DFT results

With CAM-B3LYP, we obtain for InGa3N4 [P-43m] (+2% uniaxial strain along [110], other dimensions held) a calculated band gap of 4.86 eV. In experiments on InGa3N4 (alloy, P63mc), the band gap is 2.55 eV (film, 105 nm, 295 K, optical transmission).
Calculations on selenium (Se) [P3<sub>1</sub>21] with r2SCAN+D3(BJ) yield an energy difference ΔE with respect to the C2/c phase of -72.00 meV per atom.
With PBEsol, we obtain for diplatinum silicide (Pt<sub>2</sub>Si) [I4/mmm] (+2.4% biaxial strain in the (100) plane) a V/N of 15.6 A^3/atom. Experiment gives unstrained Pt2Si (I4/mmm) a volume of 15.49 Å³/atom (diffraction).
With PBEsol, we obtain for Nb<sub>2</sub>Ru<sub>6</sub>B [Fm-3m] a mean density of states in a window of roughly ±0.2 eV centred on E<sub>F</sub> of 0.696 states/eV per atom, an arithmetic mean of the Voigt and Reuss shear moduli of 149.7 GPa, a VRH Young's modulus of 384.6 GPa, an elastic tensor component C<sub>11</sub> of 457.9 GPa, an elastic tensor component C<sub>12</sub> of 217.2 GPa and an elastic tensor component C<sub>44</sub> of 173.3 GPa.
With PBEsol, we obtain for half-Heusler TiRhSb [F-43m] a V/N of 18.6 A^3/atom.
Calculations on chalcopyrite AgInSe2 [I-42d] with WC yield a V/N of 28.0 A^3/atom. Measurements on AgInSe2 (I-42d) find a volume of 27.00 Å³/atom (diffraction).
Calculations on In<sub>2</sub>Al<sub>5</sub>As<sub>6</sub>Sb [R3m] with r2SCAN yield a softest optical mode frequency at q = 0 (negative if unstable) of 28.29 cm^-1.
Calculations on LaZnSi [I4<sub>1</sub>md] with HSE06 yield a mean density of states in a window of roughly ±0.2 eV centred on E<sub>F</sub> of 0.494 states/eV per atom.
With OFR2, we obtain for Ga<sub>3</sub>N<sub>2</sub>As [P3m1] a V/N of 14.7 A^3/atom.
With MS-PBEl, we obtain for Ga2AlB2Sb5 [Cm] (remark: doubtful: the gap is so narrow that the bands may be inverted) an electron effective mass of 0.30 m0.
Calculations on MgY<sub>3</sub>N [Pm-3m] (on the lattice of MgSc3N) with LDA yield a mean density of states in a window of roughly ±0.2 eV centred on E<sub>F</sub> of 0.743 states/eV per atom.
With rVV10, we obtain for Sc<sub>2</sub>PbS<sub>4</sub> [R-3m] a formation energy from the elements of -0.82 eV/atom.